Computed values

According to DFT (r2SCAN), KOsCl6 (C2/m) has a crystal density of 3.11 g/cm3, a decomposition energy (negative if stable) of -46 meV per atom and a cohesive energy E$_c$ of 3.18 eV/atom. According to DFT (r2SCAN), RbNi2S2 (I4/mmm) (remark: the magnetic order is undecided) has a largest local moment of 1.14 μB, a μ$_{0M}$ of 0.36 T, an unsigned degree of spin polarisation at E$_F$ of 48 % and a lowest energy among non-FM spin configurations, referenced to FM of 1 meV per magnetic atom. At the DFT (r2SCAN) level, CuCo2VS4 (Cmm2) shows a largest local moment of 1.72 μB, a μ$_{0M}$ of 0.00 T and a lowest energy among non-FM spin configurations, referenced to FM of -18 meV per magnetic atom. At the DFT (r2SCAN) level, Pu2RuSi3 (Fmmm) shows a largest local moment of 4.75 μB, a μ$_{0M}$ of 0.00 T, an unsigned degree of spin polarisation at E$_F$ of 0.0 % and a lowest energy among non-FM spin configurations, referenced to FM of -39 meV per magnetic atom. According to r²SCAN+U+rVV10, cubic perovskite TlMnCl3 (Pm-3m) has an atomic volume of 25 Å^3/atom. At the hybrid DFT (HSE06) level, orthorhombic neodymium orthoferrite (remark: 4f levels left out) shows a calculated smallest direct gap of 3.62 eV. As measured, NdFeO3 (Pnma) has an optical gap of 2.06 eV (orthorhombic). According to PBEsol+DMFT at 600 K with a fixed double counting, FeMn$_6$CrTi$_4$ (P$\bar{3}$m1) (double counting: fixed, kelvin: 600) has a magnetic-ion PDOS normalized to the total DOS at the poorer DMFT gap edge (0 when the gap is absent or determined by a wide band) of 0.0 %. According to DFT (r2SCAN), HgNa$_6$O$_3$ (R$\bar{3}$m) has an atomic volume of 16 Å^3/atom. At the r²SCAN+D4 level, aluminum iodide (AlI$_3$) (P2$_1$/c) shows an E$_f$ of -0.7 eV/atom. As measured, AlI3 (P21/c) has a formation enthalpy of -313.8 kJ/mol, or -0.8131 eV/atom (298.15 K, evaluated thermochemical table). According to DFT (PBEsol), EuRbO$_2$ (R$\bar{3}$m) has a Hubbard-I f-to-conduction-band excitation energy of 7.5 eV. At the DFT (r2SCAN) level, Ti3B4C (P63/mmc) shows an E$_f$ of -1.1 eV/atom. According to DFT (r2SCAN), Na2BeSi5O12 (C2) has an E$_f$ of -2.8 eV/atom. At the rev-vdW-DF2 level, Ga$_2$RuLi (Fm$\bar{3}$m) shows an atomic volume of 14 Å^3/atom. In experiments on it, the volume is 14.03 Å³/atom (diffraction). At the hybrid DFT (HSE06) level, IrVO4 (Cmcm) shows a calculated electronic band gap of 1.7 eV. According to DFT (r2SCAN), ZrNiAl-type AlPdGd has an elastic shear modulus of 34.9 GPa and an elastic modulus (E) of 94 GPa. At the hybrid DFT (HSE06) level, FeCsO$_2$ (I$\bar{4}$2d) shows an atomic volume of 19 Å^3/atom.